Simulation summary

compound & space group & case & functional & result & experiment \\
\hline
SnMgNa2Te4 & I-4, no. 82 & - & r2SCAN+rVV10 & cell volume per atom 36.0 Å^3/atom & - \\
CuSc(CN2)2 & R-3m & - & r2SCAN+D4 & magnetic moment 0.00 μ_B/atom & - \\
Nb2MgB4 & Immm, no. 71 & - & DFT-r2SCAN & cell volume per atom 10.5 Å^3/atom & - \\
BeZnSe2 & Pmc2_1, no. 26 & - & DFT-HSE06 & calculated direct gap Eg^dir 3.42 eV; ρ 4.83 g cm⁻³; energy relative to competing phases 27 meV/atom & - \\
Mg2SbN3 & C2/m & - & DFT-r2SCAN & ΔHf -0.53 eV/atom & - \\
Zn2Au2Sb & I4/mmm, no. 139 & - & DFT-PBEsol & ΔHf -0.10 eV/atom & - \\
Nb2S3Cl4 & P1, no. 1 & - & r2SCAN+rVV10 & ΔHf -1.36 eV/atom & - \\
Be3ZnSe4 & I-42m, no. 121 & temperature: 300, bands: hse06, carriers: holes, doping: 19 & perturbation theory (r2SCAN) & ε∞ (AMSET input) 5.8 & - \\
AlGaK2Te4 & I-42m, no. 121 & - & r2SCAN+rVV10 & cell volume per atom 35.5 Å^3/atom & - \\
hexagonal titanium diboride & - & - & r2SCAN, quasi-harmonic to first order & average linear CTE at 300 K (r2SCAN) 5.0 ×10⁻⁶ K⁻¹; mean αL (r²SCAN, 300–1000 K) 7.1 ×10⁻⁶ K⁻¹; average Grüneisen parameter at 300 K (r2SCAN) 1.32; linear thermal expansion coefficient along the a axis at 300 K (r2SCAN) 3.8 ×10⁻⁶ K⁻¹; r2SCAN b-axis CTE at 300 K 3.8 ×10⁻⁶ K⁻¹; coefficient of linear thermal expansion parallel to c at 300 K from DFT with the r2SCAN functional 7.4 ×10⁻⁶ K⁻¹ & linear thermal expansion coefficient 8.1 10⁻⁶/K (298 to 1573 K), linear thermal expansion coefficient 6.63 10⁻⁶/K (polycrystal, in the basal plane, 298 to 1023 K, high-temperature X-ray diffraction), linear thermal expansion coefficient 8.65 10⁻⁶/K (polycrystal, along c, 298 to 1023 K, high-temperature X-ray diffraction) \\
BiNbSiO6 & P312 & - & r2SCAN+rVV10 & magnetic moment 0.00 μ_B/atom & - \\
KLaSiS4 & P21 & - & at 0 K, r2SCAN+rVV10 & maximum clamped Pockels coefficient r^S 2.35 pm/V; clamped (n³r)_max 24.0 pm/V; max. n³r^S/ε (ε parallel to the field) 1.51 pm/V & - \\
Mg2Ni2Ga3Al & Cm & - & phonons alone in r2SCAN, at 300 K & electronic mean free path ℓ at T = 300 K calculated with r²SCAN 11.9 nm & - \\
tin(II) monofluorophosphate (SnPO3F) & P1, no. 1 & - & DFT-PBEsol & magnetic moment 0.00 μ_B/atom & - \\
LaPb3Te4 & Pm-3m, no. 221 & - & r2SCAN+rVV10 & ρ 7.60 g cm⁻³; energy relative to competing phases 109 meV/atom; atomization energy per atom 3.73 eV/atom; N(EF) 0.73 per eV per atom & - \\
ThCuKSe3 & Cmcm, no. 63 & gap: HSE06, wavelength: 589, thickness: 500 & r2SCAN with independent particles and HSE06's gap, at long wavelengths & independent-particle refractive index in the long-wavelength limit 2.41; IPA birefringence Δn(0) in the static limit 0.227 & - \\